PBEsol predicts that a N-on-O substitution (N_O) (next to 1 Sn and 1 Zr) in tetragonal Ba2ZrSnO6 (space group No. 123) (1-in-24 replacement) has a lattice constant a of 5.872 Å, a lattice constant c of 4.167 Å, a mean distance from the doped site to its 2 nearest neighbours of 2.113 Å and a change in volume per atom of 0.556 %.
LDA gives an atomically thin sheet of hexagonal WS2 (space group No. 194) (2L) an ionization potential of 5.44 eV. As measured, WS2 (R3m) has an ionisation energy of 5.74 eV (film, 1 layer).
PBE predicts that a neutral Si vacancy defect (v_Si) (next to 1 Ge and 3 Si) in cubic GeSi7 (space group No. 215) (32-atom supercell) has a mean outward shift of the defect site's first shell of neighbours of -0.115 Å and a largest shift of a host atom of 0.293 Å.
SCAN predicts that monoclinic Cu2SnS3 (010) (space group No. 9) (17.1 Å thick layer) has an ionization potential of 5.08 eV. In the lab, Cu2SnS3 (Cc) shows an ionisation energy of 5.18 eV (powder, photoemission yield spectroscopy).
PBEsol+D3(BJ) gives trigonal Ga2NAs (11-20) (space group No. 156) (7.1 Å thick layer) a theoretical smallest direct gap of 0.660 eV.
PBE gives orthorhombic PtPdGe2 (010) (space group No. 31) (5.8 Å thick layer) a mean distance to the nearest neighbour of 2.522 Å, a distance between the film's outermost nuclei of 4.887 Å and a shortest distance between two atoms of 2.502 Å.
revPBE+D3(BJ) predicts that the neutral F interstitial (F_i) in 4H-SiC (32-atom supercell, C-rich conditions) (remark: doubtful: it includes the strain energy of another functional's geometry) has a formation energy of 2.25 eV.
PBE gives orthorhombic Ga3PAs2 (100) (space group No. 44) (3.9 Å thick layer) an ionization potential of 5.32 eV.
PET-OMat-S (machine-learned potential) predicts that cubic SrPbNiWO6 (space group No. 216) (remark: doubtful: the cell and its end members may not have kept one structure) has an energy of mixing from Pb2NiWO6 and Sr2NiWO6 in the Fm-3m structure of -0.818 meV/atom.
HSE06+D3(BJ) predicts that MgO (001) (17.0 Å thick layer) has a theoretical band gap of 4.96 eV. In the lab, bulk MgO (Fm-3m) shows a band gap of 7.8 eV (direct).
PBE gives ScInN2 (space group Pmmn) a hole mass (harmonic mean over directions) of 0.572 m_e.
PBE+D3(BJ) gives Bi2Sb2SeS3Te2 (space group Pm) a volume of 27.6 Å³/atom.